DFT results

At the HSE level, Cs3Sc3Hf2S10 (space group Cm, monoclinic) shows a calculated band gap of 2.6 eV.
According to HSE, Li4CuCl3 (space group Pm-3m) has a calculated band gap of 3.1 eV.
As measured, Mg2In (P-62m) has a band gap of 0 eV (a metal, no gap). According to r²SCAN, Mg2In (space group P-62m, hexagonal) has a calculated band gap of 0.0 eV.
At the DD-r²SCANH with spin-orbit coupling level, K2CuP (space group Cmcm, orthorhombic) shows a calculated band gap of 2.3 eV.
At the r²SCAN level, YP2O6F (space group I-42d) shows a calculated band gap of 6.7 eV.
According to GGA-PBEsol, PtBe (space group P4/mmm, tetragonal) has a calculated band gap of 0.0 eV.
According to HSE, Bi2TeO6 (space group P2_1/c, monoclinic) has a calculated band gap of 3.0 eV.
At the HSE level, K2ZnSiSe4 (space group I-42m, tetragonal) shows a calculated band gap of 3.4 eV.
At the HSE level, Li2Cd3SiSb4 (space group I-42m, tetragonal) shows a calculated band gap of 0.8 eV.
According to r²SCAN, RbCu2TaS4 (space group Pma2, orthorhombic) has a calculated band gap of 2.3 eV.
At the r²SCAN level, Ag2HgI2Br2 (space group C2, monoclinic) shows a calculated band gap of 1.5 eV.
According to r²SCAN, Zn2GaSbN4 (space group Pna2_1, orthorhombic) has a calculated band gap of 1.1 eV.
At the r²SCAN+rVV10 level, Rb3PdC2F (space group Amm2, orthorhombic) shows a calculated band gap of 1.3 eV.
According to HSE, KSn3SbTe5 (space group R-3m, rhombohedral) has a calculated band gap of 0.4 eV.
According to HSE, LiLuO2 (space group R-3m, rhombohedral) has a calculated band gap of 6.0 eV.
According to r²SCAN, BaAgO3 (space group Pm-3m, cubic) has a calculated band gap of 0.0 eV.
At the HSE level, Hg2P2Se6 (space group P-1, triclinic) shows a calculated band gap of 1.6 eV.
According to HSE, AgCuSe (space group P4/nmm, tetragonal) has a calculated band gap of 0.0 eV.
At the r²SCAN+rVV10 level, LiAgBr2 (space group R-3m, rhombohedral) shows a calculated band gap of 2.9 eV.
According to r²SCAN, Zr5As3P (space group P6_3/mcm, hexagonal) has a calculated band gap of 0.0 eV.
As measured, WO3 (P21/c) has a band gap of 2.8 eV (n-type). At the HSE level, WO3 (space group R3c, rhombohedral) shows a calculated band gap of 3.7 eV.
At the r²SCAN+rVV10 level, LiClF2 (space group I-42d) shows a calculated band gap of 3.4 eV.
At the HSE level, K2PbW2O8 (space group R-3m, rhombohedral) shows a calculated band gap of 5.0 eV.
At the DD-r²SCANH with spin-orbit coupling level, K4Ge2SiTe6 (space group P1, triclinic) shows a calculated band gap of 2.2 eV.
At the DD-r²SCANH with spin-orbit coupling level, Tl2MgI2Cl2 (space group I4/mmm, tetragonal) shows a calculated band gap of 4.2 eV.
As measured, KLuS2 (R-3m) has an optical gap of 4.03 eV (at room temperature, by photoluminescence excitation, on Eu-doped single-crystalline platelets). At the HSE level, KLuS2 (space group R-3m) shows a calculated band gap of 3.3 eV.
At the HSE level, T2-MgAl2C2 shows a calculated band gap of 2.5 eV.
At the HSE level, Rb2AgNbS4 (space group Fddd, orthorhombic) shows a calculated band gap of 3.1 eV.
According to HSE, NaLuS2 (space group R-3m, rhombohedral) has a calculated band gap of 3.3 eV.
At the HSE level, Cs3(CO3)F (space group R-3c, rhombohedral) shows a calculated band gap of 5.2 eV.
According to r²SCAN, CaPb2GeS4 (space group R-3m, rhombohedral) has a calculated band gap of 1.0 eV.
Experiment gives PbI2 (P-3m1) a band gap of 2.3 eV. According to r²SCAN+rVV10, PbI2 (space group I4_1/amd, tetragonal) has a calculated band gap of 2.1 eV.